Calculated properties

LiAlSiSe<sub>4</sub> in I-4; HSE; computed minimum vertical gap between the valence and conduction bands 3.62 eV
Rb<sub>2</sub>CuBr<sub>2</sub>Cl<sub>2</sub> in Cmce; r2SCAN+rVV10; computed minimum vertical gap between the valence and conduction bands 0.82 eV; vs measured: optical gap 1.88 eV (powder, called the band gap by the source)
CuAu-ordered InAlAs<sub>2</sub>; HSE; computed minimum vertical gap between the valence and conduction bands 1.46 eV
barium lutetium gold selenide BaLuAuSe<sub>3</sub> in Cmcm; HSE; computed minimum vertical gap between the valence and conduction bands 2.20 eV
calcium niobium oxide CaNb<sub>2</sub>O<sub>4</sub> in Pc; HSE; computed minimum vertical gap between the valence and conduction bands 2.48 eV
mercury aluminum sulfide HgAl<sub>2</sub>S<sub>4</sub> in Fd-3m; HSE; computed minimum vertical gap between the valence and conduction bands 2.37 eV
LuSbO<sub>4</sub> in P2/c; HSE; computed minimum vertical gap between the valence and conduction bands 4.43 eV
CaB<sub>2</sub>C<sub>2</sub> in I4/mcm; r²SCAN; computed minimum vertical gap between the valence and conduction bands 1.03 eV
grumiplucite (Bi<sub>2</sub>HgS<sub>4</sub>); HSE; computed minimum vertical gap between the valence and conduction bands 1.90 eV; vs measured: band gap 1.41 eV (powder, diffuse reflectance)
strontium iron oxide SrFe<sub>2</sub>O<sub>4</sub> in C2/m; r²SCAN; computed minimum vertical gap between the valence and conduction bands 2.71 eV
CuPt-ordered InGaSb<sub>2</sub>; HSE; computed minimum vertical gap between the valence and conduction bands 0.16 eV; vs measured: Ga0.5In0.5Sb (alloy, F-43m): band gap 0.43 eV
Fr2TaOF5 in Cmc21; HSE; computed minimum vertical gap between the valence and conduction bands 6.76 eV